First-principles data

Formula & Space group & System & Theory & Remark & net spin moment [μB per atom] & experimental value \\
\hline
Li2AgVO3 & P4_2/mnm & - & PBE+U & - & 0.20 & - \\
PdCoNi & P-6m2 & - & PBEsol & - & 0.99 & - \\
LuNi5 & P6/mmm & - & PBEsol & - & 0.19 & - \\
Fe7Co4Ni3 & P4mm & shear strain of +0.75% between the [110] and [001] directions & PBEsol & - & 1.98 & - \\
FeCo2NiB2 & Cm & +2% (010) biaxial strain & LDA & - & 0.59 & - \\
TiReSSe3 & P3m1 & lattice parameters set to NbReSSe3 values & PBE+D3(BJ) & - & 0.05 & - \\
CuCo6Ni & Pm & - & PBEsol & - & 1.27 & - \\
Cr2CoGa & Fm-3m & at p = 1.5 GPa & PBE & - & 1.47 & - \\
ZrVCSi & R3m & - & r2SCAN & - & 0.19 & - \\
FeCoB2 & I-4m2 & -1% [100] uniaxial strain & PBEsol & - & 0.37 & - \\
GdAsO3 & P21/c & - & PBE+U & - & 1.40 & - \\
MnPtAs & F-43m & - & PBE & - & 1.34 & - \\
K2EuSb5 & Cmc2_1 & - & PBE+U & - & 0.00 & - \\
L10 FePt & - & -1% (001) biaxial strain & PBE & - & 1.63 & unstrained FePt (P4/mmm): net moment = 1.7 μB/atom \\
NaFeO2 & C2/m & -0.75% biaxial strain in the (001) plane & LAK & - & 0.00 & unstrained NaFeO2 (R-3m): saturation moment per atom = 1.25 μB (in a saturating field, pulsed-field magnetization to 25 T) \\
VSnPtSe6 & P3m1 & - & LDA & - & 0.14 & - \\
Y3Ni13B2 & P6/mmm & +0.5% (0001) biaxial strain & PBE & - & 0.06 & unstrained Y3Ni13B2 (phase not stated): saturation moment per atom = 0.0139 μB (5 K, in 5 T, weak ferromagnetism) \\
Hf2FePt3 & R-3m & - & PBEsol & - & 0.31 & - \\
MnFeSeTe & Pmm2 & - & r2SCAN+rVV10 & - & 1.07 & - \\
MnTe & P63/mmc & -1% biaxial strain in the (0001) plane & r2SCAN & - & 0.00 & - \\
W5Co & Cmmm & - & PBEsol & - & 0.27 & - \\
MgV2O4 & Imma & shear strain of +1.5% between the [100] and [001] directions & PBE & - & 0.57 & - \\
CrZr2N3 & I4/mmm & - & PBE & - & 0.44 & - \\
RbVFeO6 & Imma & - & HSEsol & - & 0.25 & - \\
Sr2ZrRuO6 & I4/m & +1.5% [100] uniaxial strain & PBEsol & - & 0.20 & - \\
MnVO3 & R3c & - & r2SCAN & doubtful: two programs disagree under PBEsol & 1.20 & - \\
A-site-ordered perovskite BaLaCo2O6 & - & shear strain of +4.5% between the [001] and [110] directions & PBE & doubtful & 0.44 & unstrained Ba0.5La0.5CoO3 (P4/mmm): saturation moment per atom = 0.3 μB (5 K, SQUID magnetometry) \\
Cr4AlSnC2 & P-6m2 & +1.2% (0001) biaxial strain & PBEsol & - & 0.16 & - \\
NaCrVO4 & Pnma & - & PBE+U & - & 0.57 & - \\
Ag2CrSnO5 & P1 & - & PBE+U & - & 0.22 & - \\
NbMn2Al & Fm-3m & lattice parameters set to NbRu2Al values & LAK & - & 1.34 & - \\
GdScFe4 & F-43m & at p = 12 GPa & PBE & not the ground state & 2.01 & - \\